Sr₂ZrTiO₆ in I4/m, (100) slab, 8.4 Å film by DFT (PBE) (remark: doubtful: it includes the strain energy of another functional's geometry) → γ_surf 1.00 J m-2
Ti₂PtNiSi₄ in Pm, Bi-for-Si substitution (BiSi) (site 2 of 4), 25% Bi by RPBE → electronic DOS in a window of about ±0.4 eV centered on the Fermi energy 0.708 states/eV per atom
LiAu₃, (111)-cut slab, about 9 Å thick, with Hg for the outermost Au by DFT (PBEsol) → average nearest-neighbor distance 2.779 Å, out-of-plane distance between the outermost atoms 7.577 Å, nearest-neighbor distance between a substituted site and the rest of the film 2.841 Å
Hf3ZrS8 in P-3m1 by PBE0@PBE → computed band gap E_g 2.31 eV
TaMoSe4 in P-6m2, Cl substituting for Se (next to 3 Ta), 1 in 16 by vdW-DF2 (remark: doubtful: it includes the strain energy of another functional's geometry) → energy of substitution -1.29 eV
HfSeTe in P3m1, sheet, 2 layers by PBE+D3(BJ) → E_vac − E_F 4.86 eV
GaBi₂AlO₆ in R3 by PBE0@PBE → computed band gap E_g 4.73 eV
Ti₃Pd₅ in P4/mmm by DFT (PBE) → average volume per atom 15.7 Å³/atom
Li4I3Cl in Pm-3m by DFT (PBE) → Hill shear modulus 13.20 GPa, Young's modulus (Voigt–Reuss–Hill average) 32.84 GPa, maximum zone-centre vibrational frequency of the computational cell 198.3 cm⁻¹, ν_VRH 0.244, polycrystalline P-wave velocity 3.257 km s⁻¹, transverse elastic wave velocity in the polycrystal 1.896 km s⁻¹
2H-MoSSe, neutral Mo on the S site (MoS), 24-atom cell by hybrid DFT (HSE06) → computed largest spacing between adjacent energy levels near the Fermi level 0.842 eV, computed occupied-unoccupied gap 0.842 eV, cell spin magnetic moment 2 Bohr magnetons, maximum site-projected spin moment 2.120 Bohr magnetons [observed: MoSSe (Janus 1H monolayer, P3m1): optical gap 1.75 eV (monolayer, 77 K, photoluminescence)]
GeO2 in P63/mmc by DFT-LDA → average volume per atom 21.0 Å³/atom [observed: GeO2 (P42/mnm): volume 9.26 Å³/atom (diffraction)]
LaIrGe₃ in I4mm, (100) slab, 6.6 Å film by DFT (r2SCAN) → E_vac − E_F 4.09 eV
wurtzite GeC in P6₃mc, (101̄0) slab, 8.4 Å film, hydrogen-capped by DFT (PBEsol) → centre-to-centre vertical distance between the film's highest and lowest atoms other than hydrogen 6.497 Å, closest contact distance among atoms other than hydrogen 1.968 Å
GaAl₂P₃ in P3m1, (112̄0) slab, 3.9 Å film by PBE0@PBE → computed band gap E_g 3.53 eV
Lu₂TaNbO₈ in P2 by DFT (PBE) → crystallographic density D_x 8.242 g/cc, average nearest-neighbor distance 1.976 Å, cell parameter along the b axis 5.727 Å, c 5.250 Å, interaxial angle β in the conventional cell 93.83 °
diamond cubic Si in Fd3̄m, neutral H interstitial defect (Hᵢ), 32-atom cell, from the pure elements by SevenNet-l3i5 (machine-learned potential) → formation enthalpy 0.95 eV